Simulation summary

Measurements on BN (F-43m) find a volume of 5.91 Å³/atom (diffraction).
Q: What does r²SCAN+rVV10 give for BN in P-6m2?
A: The mean atomic volume is 9 Å3/atom.

Task: estimate the GGA-PBEsol result for Al3NiPt in P3m1, trigonal.
Answer: mean atomic volume 15 Å3/atom

Task: estimate the GGA-PBEsol result for Ca4As2Se in P-6m2.
Answer: mean atomic volume 30 Å3/atom

Task: estimate the PBEsol+D3(BJ) result for ordered Mg0.375Cd0.125Hg0.25Zn0.25Te in C2, monoclinic.
Answer: mean atomic volume 31 Å3/atom

Task: estimate the GGA-PBEsol result for ordered PtSi0.5Ge0.5 in Pmc21, orthorhombic.
Answer: mean atomic volume 16 Å3/atom

Task: estimate the GGA-PBE result for AuCd2CuPb2 in F222, orthorhombic.
Answer: mean atomic volume 23 Å3/atom

Q: What does r²SCAN give for CGeSiSn in Imm2, orthorhombic?
A: The mean atomic volume is 18 Å3/atom.

Q: What does PET-OMat-S+D3(BJ) (machine-learned potential) give for Ga3AsSb2 in I-4m2?
A: The mean atomic volume is 27 Å3/atom.

Task: estimate the revPBE result for YScGa2O6 in R3.
Answer: mean atomic volume 12 Å3/atom

Q: What does GGA-PBEsol give for O4TaV in I-4m2, tetragonal?
A: The mean atomic volume is 12 Å3/atom.

Experimentally, IrO2 (P42/mnm) has a volume of 10.68 Å³/atom (diffraction).
Q: What does MACE-MPA-0 (machine-learned potential) give for IrO2 in P42/mnm, tetragonal?
A: The mean atomic volume is 11 Å3/atom.

Task: estimate the GGA-PBE result for YIn3N4 in Cmmm.
Answer: mean atomic volume 13 Å3/atom

Q: What does DFT-LDA give for ordered YSc2Al0.5In0.5N4 in Fmmm, orthorhombic?
A: The mean atomic volume is 12 Å3/atom.

Measurements on AlB2Mn2 (Cmmm) find a volume of 9.35 Å³/atom (diffraction).
Q: What does SevenNet-0 (machine-learned potential) give for AlB2Mn2 MAB phase?
A: The mean atomic volume is 9 Å3/atom.

Task: estimate the GGA-PBE result for GaAl2AsP2 in Imm2.
Answer: mean atomic volume 22 Å3/atom

Q: What does PET-OMat-S (machine-learned potential) give for NTa2 in P-3m1, trigonal?
A: The mean atomic volume is 14 Å3/atom.